* IrTi5Hf2Si8 (Pm, No. 6), +2.4% biaxial strain in the (010) plane: DFT-PBE density of states within about 0.4 eV of the Fermi energy 0.508 states/eV per atom
* Al3AsSb2 (Imm2, No. 44), +0.8% biaxial strain in the (001) plane: DFT (LDA) lattice constant a 4.257 Å, b-axis lattice constant 12.76 Å, cell length c 5.907 Å, crystallographic density Dx 4.134 g cm⁻³, mean NN distance 2.526 Å, shortest Sb–neighbor distance in the first coordination shell 2.639 Å
* zinc-blende GaP (F-43m): DFT-r2SCAN volume 20.3 A^3/atom [measured: volume 20.24 Å³/atom (diffraction)]
* ordered Ga0.75Al0.25As (P3m1, No. 156), +1.2% uniaxial strain along [0001]: GFN1-xTB (tight binding) strain energy 1.110 meV/atom, σ_uniaxial (tensile > 0) 1.242 GPa
* MnMg7 (Fm-3m, No. 225): MACE-MPA-0 (machine-learned potential) (remark: not the ground state) longitudinal wave velocity of the polycrystalline aggregate 5.653 km s⁻¹, aggregate shear-wave velocity VS 3.004 km s⁻¹, elastic-constant Debye temperature TD 359.6 K
* GaAl2AsSb2 (P3m1), -0.75% biaxial strain in the (0001) plane: DFT-PBE strain energy 1.249 meV/atom, average of the two in-plane principal stresses (tension taken as positive) -0.915 GPa
* CsCl-type ZnMn, -0.8% biaxial strain in the (001) plane: DFT-r2SCAN density of states within about 0.4 eV of the Fermi energy 0.392 states/eV per atom, largest local spin magnetic moment μ_spin 3.822 Bohr magnetons, strain energy 0.013 meV/atom, average of the two in-plane principal stresses (tension taken as positive) -0.080 GPa [measured: unstrained Mn0.50Zn0.50 (alloy, β1, CsCl type, Pm-3m): ordered moment 3.4 μB (for Mn, canted, total Mn moment, neutron diffraction)]
* ordered Ge0.5Sn0.5Se2 (Imma, No. 74), on the lattice of TiSnSe4: DFT-r2SCAN mean NN distance 2.606 Å, average Ge-site bond length (6 nearest neighbors) 2.584 Å
* SnZrS4, 2D slab: DFT-PBEsol ionisation energy 6.43 eV
* ordered W5Ge0.5Si2.5 (Fmm2, No. 42), +3.6% uniaxial strain along [010]: PET-MAD-S 1.6 (machine-learned potential) strain energy 16.97 meV/atom, σ_uniaxial (tensile > 0) 10.31 GPa
* PbGeCTe (R3m), on the lattice of PbGeCSe: DFT (LDA) computed band-gap energy 0.00 eV
* MnCs4As2Cl12 (R-3m, No. 166), +0.75% uniaxial strain along [1-100]: DFT-PBE net magnetic moment μ 0.26 μB per atom
* 2H-AlP: DFT-r2SCAN computed Eg (direct) 2.925 eV [measured: AlP (F-43m): smallest direct gap 3.62 eV (experimental value from Madelung's handbook)]
* Sn2Co2Ag3Pd (Pm, No. 6): DFT-PBE density of states within about 0.2 eV of the Fermi energy 0.740 states/eV per atom, spin polarisation near the Fermi level -48.90 %, largest local spin magnetic moment μ_spin 1.559 Bohr magnetons
* ZrSi4C5 (P3m1): DFT-PBEsol softest optical mode frequency at q = 0 (negative if unstable) 49.96 cm-1
* W2IrPt (Pmm2), -2.25% biaxial strain in the (100) plane: DFT (LDA) density of states within about 0.2 eV of the Fermi energy 0.522 states/eV per atom, mean Fermi velocity ⟨vF⟩ 4.946 10⁵ m/s
* Al4ScLuO8 (C2/m, No. 12): PET-OMat-S (machine-learned potential) (remark: without LO-TO splitting) highest optical phonon frequency at Γ 639 cm-1
* Sc2Se2Te (I-4m2, No. 119): RPBE (remark: doubtful: the gap is so narrow that the bands may be inverted) hole effective mass (harmonic mean over directions) 1.022 m0
* SnHf2SiO8 (Pmmm): DFT-PBE (remark: doubtful: it includes the strain energy of another functional's geometry) E − E(Immm ordering) 77.37 meV/atom
* cubic CdS (F-43m, No. 216): DFT (LDA) (remark: doubtful: it includes the strain energy of another functional's geometry) energy difference ΔE with respect to the wurtzite phase 0.63 meV/atom
* rutile-type IrO2, +1.5% biaxial strain in the (001) plane, other dimensions held: MACE-MPA-0 (machine-learned potential) (remark: without LO-TO splitting) highest optical phonon frequency at Γ 614 cm-1 [measured: unstrained IrO2 (rutile, P42/mnm): highest zone-centre phonon 752 cm⁻¹ (Raman scattering)]
* Mg2SeTe (R3m): DFT-HSE06 computed band-gap energy 2.60 eV
* WTi4C5 (R-3m, No. 166), -1% uniaxial strain along [0001]: DFT-PBE density of states within about 0.2 eV of the Fermi energy 0.250 states/eV per atom
* TaAlBa2O6 (Fm-3m, No. 225): SevenNet-0 (machine-learned potential) volume 13.1 A^3/atom
* D022 Al3Ta (I4/mmm, No. 139): optB88-vdW softest optical mode frequency at q = 0 (negative if unstable) 151.7 cm-1
* Ni8Ge3Si (Pmm2), +1.5% uniaxial strain along [010], other dimensions held: DFT-r2SCAN mean NN distance 2.354 Å, shortest Ge–neighbor distance in the first coordination shell 2.275 Å, distance from Ge to its farthest first-shell neighbor 2.642 Å
* AlZn (R-3m, No. 166), +2% biaxial strain in the (0001) plane: DFT-PBE computed band-gap energy 0.00 eV
* AlSb (F-43m), on the lattice of GaSb: DFT-PBEsol computed band-gap energy 1.18 eV [measured: unstrained AlSb (F-43m): band gap 1.62 eV (300 K)]
* NbW2Mo2 (Fmmm), +1% uniaxial strain along [100]: PET-MAD-S 1.6 (machine-learned potential) strain energy 1.221 meV/atom, σ_uniaxial (tensile > 0) 2.398 GPa
* NbSi3C2Ge2 (P3m1, No. 156), at 6 GPa: DFT-PBEsol volume 13.8 A^3/atom
* Sb2AsPO10 (C2, No. 5), +1.5% uniaxial strain along [001], other dimensions held: DFT-PBE strain energy 1.847 meV/atom, σ_uniaxial (tensile > 0) 3.307 GPa
* FeCo (Fd-3m, No. 227): DFT-PBEsol spin polarisation near the Fermi level -4.72 %, largest local spin magnetic moment μ_spin 1.992 Bohr magnetons, E − E(R-3m ordering) 0.221 meV/atom [measured: FeCo (Pm-3m): ordered moment 2.8 μB (for Fe, ordered alloy, approximate, neutron diffraction and magnetization)]